DFT results

1. AgIO3 in Pbca: r²SCAN+rVV10 density 6.24 g/cm³, energy above competing phases -53 meV/atom, cohesive energy 3.00 eV/atom [experiment: AgIO3 (orthorhombic, Pca21): density = 5.89 g/cm³]
2. Pt9Si in Pmma: r2SCAN net magnetic moment 0.00 μB per atom
3. RuB in P63/mmc: r2SCAN bulk modulus 321 GPa [experiment: RuB (P-6m2): bulk modulus = 261 GPa (powder)]
4. Li2O6SiTe in R3: HSE06 computed band gap 5.56 eV
5. SnV in P6/mmm: r2SCAN net magnetic moment 0.21 μB per atom
6. Cu4(SO4)Se in P4/n: r²SCAN+rVV10 density 4.70 g/cm³, energy above competing phases 123 meV/atom, cohesive energy 4.05 eV/atom
7. Sc2Te3 in Fddd: r2SCAN bulk modulus 39 GPa
8. HMn3Rh in P6_3/mmc: r2SCAN density 7.68 g/cm³, energy above competing phases 23 meV/atom, cohesive energy 3.73 eV/atom, states at Fermi level 0.51 per eV per atom